hybrid DFT (HSE06) gives triclinic vanadium(III) oxyfluoride (VOF) [P1, #1] a magnetic moment of 0.00 μB per atom.
r2SCAN+rVV10 gives orthorhombic Th2OsH3O2 [Immm, #71] a magnetic moment of 0.00 μB per atom.
DFT (r2SCAN) gives tetragonal Mg2ZrO4 [P-4m2, #115] a magnetic moment of 0.00 μB per atom.
DFT (r2SCAN) predicts that Y6Co3Ni [Pmn21] has a magnetic moment of 0.00 μB per atom.
DFT (r2SCAN) predicts that tetragonal Cs2BeO2 [I4/mmm, #139] has a magnetic moment of 0.00 μB per atom.
DFT (r2SCAN) predicts that trigonal Mg5Ni2O8 [P-3m1, #164] has a magnetic moment of 0.00 μB per atom.
DFT (r2SCAN) predicts that tetragonal BaIr2O6 [P4/m, #83] has a magnetic moment of 0.00 μB per atom.
r2SCAN+U+rVV10 predicts that Li2CuO2 [Immm] has a magnetic moment of 0.00 μB per atom. Experimentally, Li2CuO2 (Immm) has a saturation moment per atom of 0.198 μB (single crystal, in a saturating field, 1.45 K, pulsed-field magnetization to 60 T).
DFT (r2SCAN) gives orthorhombic Ti5Ge [Cmcm, #63] a magnetic moment of 0.00 μB per atom.
r2SCAN+U predicts that orthorhombic SrNiHf2O6 [P212121, #19] (remark: the magnetic order is undecided) has a magnetic moment of 0.20 μB per atom.
DFT (r2SCAN) predicts that hexagonal Sc7N [P63/mmc, #194] (remark: the magnetic order is undecided) has a magnetic moment of 0.40 μB per atom.
r2SCAN+U predicts that trigonal Mo3ReO12 [P31m, #157] has a magnetic moment of 0.00 μB per atom.
DFT (r2SCAN) predicts that monoclinic GeRu2O6 [P2/c, #13] has a magnetic moment of 0.00 μB per atom.
r2SCAN+U predicts that CuFe3O6 [Ia-3] (remark: the magnetic order is undecided) has a magnetic moment of 0.00 μB per atom.
r2SCAN+rVV10 gives tetragonal Th2AsON [I-4m2, #119] a magnetic moment of 0.00 μB per atom.
OFR2 gives monoclinic Mn2Ni3Ga [C2/m, #12] a magnetic moment of 0.00 μB per atom.